Simulation summary

[r2SCAN] V4Cr2Mn3 intermetallic (space group P-3m1, trigonal), (10-10) face, film 13.9 angstroms in thickness: theoretical bandgap = 0.0 eV
[HSE06] Mn2Fe3Co2, (110) film, about 11 Å thick (on the ordered crystal's own axes), with Pd for the outermost Co: theoretical bandgap = 0.0 eV
[HISS] scandium rhodium copper silicide ScRhCuSi2 (space group I-4m2, tetragonal): theoretical bandgap = 0.0 eV
[r2SCAN] NbRh (space group P21/m), (010) surface, 6.8 Å film: theoretical bandgap = 0.0 eV [experimental value: bulk NbRh (phase not stated): band gap 0 eV (a metal, no gap)]
[HISS] melilite-type CuBa2Ge2O7: theoretical bandgap = 4.8 eV
[HSE06] Nb2In5 intermetallic (space group P4/mbm, tetragonal), (100) face, film 15.0 angstroms in thickness: theoretical bandgap = 0.0 eV
[HSEsol] orthorhombic TiCaO3 (space group Pnma, orthorhombic), (001) face, film 10.7 angstroms in thickness: theoretical bandgap = 4.2 eV [experimental value: bulk TiCaO3 (perovskite, Pnma): band gap 3.5 eV (approximate)]
[HSE03] ScAgZn2 (space group F-43m), (110) surface, 6.8 Å film: theoretical bandgap = 0.0 eV
[HSE06] NiAuSn4 (space group P21/c), (001) surface, 13.2 Å film: theoretical bandgap = 0.0 eV
[LDA (VWN)] TaMo2 intermetallic (space group P4/mmm, tetragonal), (110) face, film 6.7 angstroms in thickness: theoretical bandgap = 0.0 eV
[HSE06] ordered Co2VSi0.5Ge1.5 (space group Amm2, orthorhombic) (remark: doubtful: the cell isn't fully relaxed): theoretical bandgap = 0.0 eV
[PBEsol] YLi2O6I (space group R-3, rhombohedral), (11-20) face, film 7.7 angstroms in thickness: theoretical bandgap = 0.8 eV
[r2SCAN+D4+SOC] LuH2Br (space group R-3m, rhombohedral), nanosheet, 1L: theoretical bandgap = 1.9 eV
[r2SCAN-L] CsBrF6 (space group R-3m), (11-20) surface, 11.5 Å film: theoretical bandgap = 3.6 eV
[HSE06] MgSc3Au2 intermetallic (space group P4/mmm, tetragonal), (101) face, film 13.0 angstroms in thickness: theoretical bandgap = 0.0 eV
[v2-sregTM] Cr3CN (space group Cmcm, orthorhombic), (110) face, film 10.5 angstroms in thickness: theoretical bandgap = 0.0 eV
[HSE06] Hf2FePtSb2 (space group I-42d): theoretical bandgap = 1.7 eV
[HSE06] MgIn2 intermetallic (space group Cm, monoclinic), (010) face, film 5.0 angstroms in thickness: theoretical bandgap = 0.0 eV
[TASK] ordered PbSe0.5Te0.5 (space group I4_1/amd, tetragonal), (100) face, film 9.4 angstroms in thickness: theoretical bandgap = 1.5 eV [experimental value: bulk PbSe0.5Te0.5 (alloy, Fm-3m): band gap 0.3 eV (300 K, optical gap)]
[HSE06] BiSO3F (space group P2_1/m, monoclinic), (010) face, film 7.1 angstroms in thickness: theoretical bandgap = 4.4 eV
[HISS+SOC] ZrAu3 (space group Pmmn), (100) surface, 12.0 Å film: theoretical bandgap = 0.0 eV
[r2SCAN+SOC] YOs2Si2 (space group I4/mmm): theoretical bandgap = 0.0 eV
[HSE06] Sc3In2Se6 (space group C2/m), (010) surface, 5.8 Å film: theoretical bandgap = 0.0 eV
[PBEsol+U] Ti2Ca2S3O3 (space group Fmm2, orthorhombic): theoretical bandgap = 1.0 eV